DFT results

germanous chloride (Pnma, orthorhombic) by r2SCAN+rVV10 -> volume 28.6 Å³/atom
GeHKSn (P3m1, trigonal) by HSE -> volume 25.4 Å³/atom
NbFe2Ir5 intermetallic (I4/mmm, tetragonal) by r²SCAN -> volume 14.1 Å³/atom
KLi2As (Pmmn) by r²SCAN -> volume 23.2 Å³/atom
AcGeTe4 (Pmn21, orthorhombic) by r2SCAN+D4 -> volume 32.5 Å³/atom
C2CsO6Y (R-3m, rhombohedral) by HSE -> volume 16.2 Å³/atom
AsBaO12TeV3 (P63, hexagonal) by GGA-PBEsol -> volume 13.8 Å³/atom
scandium ruthenium silicide ScRu3Si2 (P6/mmm, hexagonal) by r2SCAN+rVV10 -> volume 15.3 Å³/atom
sodium platinum iodide Na2PtI6 (P-31m, trigonal) by r2SCAN+rVV10 -> volume 37.5 Å³/atom
lanthanum tantalum nitride La3Ta2N6 (I4/mmm, tetragonal) by r²SCAN -> volume 15.2 Å³/atom [observed: volume = 15.38 Å³/atom (293 K, diffraction)]
BaPt2 intermetallic (P4332, cubic) by GGA-PBE -> volume 27.6 Å³/atom
hexagonal Sb2Te (P-3m1, trigonal) by r²SCAN -> volume 33.0 Å³/atom
potassium lithium oxide KLiO (P4/nmm, tetragonal) by HSE -> volume 13.2 Å³/atom
LiMoO3(OH)·H2O (P21, monoclinic) by r2SCAN+rVV10 -> volume 9.2 Å³/atom
yttrium zinc germanide YZn2Ge2 (P-3m1, trigonal) by r²SCAN -> volume 20.2 Å³/atom
AlGaS2Se (Imm2, orthorhombic) by HSE06+D3 -> volume 23.4 Å³/atom
europium tantalum nitride EuTaN2 (R-3m, rhombohedral) by r²SCAN -> volume 12.8 Å³/atom
layered LiRhO2 (R-3m) by r²SCAN -> volume 9.4 Å³/atom
barium yttrium gold oxide Ba2YAuO6 (Fm-3m, cubic) by r²SCAN -> volume 14.8 Å³/atom
NaLiGa4 intermetallic (P6/mmm, hexagonal) by r²SCAN -> volume 19.1 Å³/atom
potassium mercury oxide K2HgO2 (I4/mmm, tetragonal) by r²SCAN -> volume 21.2 Å³/atom [observed: volume = 21.42 Å³/atom (diffraction)]
AgAlS2 (R-3m) by r²SCAN -> volume 19.7 Å³/atom [observed: AgAlS2 (P3m1): volume = 18.14 Å³/atom (diffraction)]
niobium molybdenum sulfide NbMoS4 (Pm, monoclinic) by rev-vdW-DF2 -> volume 18.3 Å³/atom
Hg2SbF6 (Cmmm) by r2SCAN+rVV10 -> volume 17.1 Å³/atom
Y6Ir2Br7 (C2/m) by GGA-PBEsol -> volume 27.4 Å³/atom
thallium silver copper sulfide Tl2AgCuS2 (P21/m, monoclinic) by r²SCAN -> volume 23.7 Å³/atom
radium beryllium chloride RaBeCl4 (I41/a, tetragonal) by GGA-PBEsol -> volume 26.0 Å³/atom
F2O8P3Sc (P1, triclinic) by r²SCAN -> volume 14.0 Å³/atom
potassium lanthanum yttrium oxide K2LaYO4 (C2/m, monoclinic) by r²SCAN -> volume 17.3 Å³/atom
Na3NbS4 (I-43m) by r²SCAN -> volume 22.8 Å³/atom
barium lead titanium oxide BaPbTi2O6 (I4mm, tetragonal) by r²SCAN -> volume 13.0 Å³/atom
magnesium germanium nitride (I-42d, tetragonal) by r²SCAN -> volume 11.8 Å³/atom